When rubidium tin tribromide in Pm-3m (+1% equibiaxial strain in (111), other strain components zero) is calculated with PET-MAD-S 1.6+D3(BJ) (machine-learned potential), the ΔE vs. the undeformed cell is 1.103 meV/atom and the ⟨σ∥⟩ (tension positive) is 0.453 GPa.

When an atomically thin sheet of SbScSe2Te is calculated with r²SCAN (remark: doubtful), the electron affinity is 4.07 eV.

We ran MACE-MPA-0 (machine-learned potential) on GaIn2LuO6 in R3 and found that its lowest optical phonon frequency at Γ (imaginary shown as negative) is 114.7 1/cm.

We ran GGA-PBEsol on PdPt2 in P-3m1 (in the unit cell of PdNi2) (remark: doubtful) and found that its DOS within ~0.2 eV of EF is 1.235 states/eV per atom.

When AsGaIn4Sb4 in R-3m is calculated with r²SCAN, the formation energy is -0.04 eV atom⁻¹.

We ran GGA-PBEsol on NaCl-type lanthanum monoarsenide (uniaxial strain ∥ [111]: -0.5%) (remark: without LO-TO splitting) and found that its ω_max(Γ) is 131 1/cm.

As measured, unstrained TiO2 (anatase, I41/amd) has a band gap of 3.2 eV. We ran GFN1-xTB (tight binding) on titania in P3221 (uniaxial strain ∥ [1-100]: -0.8%) and found that its computed bandgap energy is 3.13 eV.

We ran GGA-PBEsol on HfSi4Ta in F222 and found that its mean atomic volume is 15.0 A^3/atom.

When Fe4Ni in R-3m is calculated with SevenNet-0 (machine-learned potential) (remark: without LO-TO splitting), the ω_max(Γ) is 431 1/cm.

We ran GGA-PBEsol on a sheet of GeSe (+6% uniaxial strain along a shortest lattice vector, other dimensions held) and found that its electron affinity is 3.84 eV.

As measured, TiN (Fm-3m) has a shear modulus of 176.2 GPa, a Young's modulus of 340 GPa, a C11 of 625 GPa (cubic), a C12 of 165 GPa (cubic), a C44 of 163 GPa (cubic) and a Poisson's ratio of 0.222 (ceramic, hot isostatically pressed at 180 MPa, about 99.3% dense, vibrating discs). When rock-salt TiN in Fm-3m is calculated with GFN1-xTB (tight binding), the G_VRH is 103.6 GPa, the Hill Young's modulus EH is 271.4 GPa, the elastic modulus C11 is 377.0 GPa, the elastic modulus C12 is 167.8 GPa, the elastic modulus C44 is 103.0 GPa and the isotropic Poisson ratio (VRH) is 0.309.

When GeO8Ti3 in P312 (uniaxial strain ∥ [0001]: -1.5%) is calculated with GGA-PBEsol, the ΔE vs. the undeformed cell is 1.199 meV/atom and the applied uniaxial stress (σ > 0 for tension) is -1.059 GPa.

When AuCuSn2 in P-6m2 (uniaxial strain ∥ [1-100]: -2%) is calculated with GGA-PBEsol, the DOS within ~0.2 eV of EF is 0.346 states/eV per atom, the ΔE vs. the undeformed cell is 2.254 meV/atom and the applied uniaxial stress (σ > 0 for tension) is -1.562 GPa.

When wurtzite aluminium nitride in P63mc (uniaxial strain ∥ [0001]: +0.8%) is calculated with GGA-PBE, the mean transverse normal strain is -0.154 %.

When TiTa2Nb2Ru5 in P4/mmm is calculated with PET-MAD-S 1.6 (machine-learned potential), the lowest optical phonon frequency at Γ (imaginary shown as negative) is 44.11 1/cm.

We ran r²SCAN on FeO6ScSr3 in R-3c and found that its net magnetization is 0.00 μ_B/atom.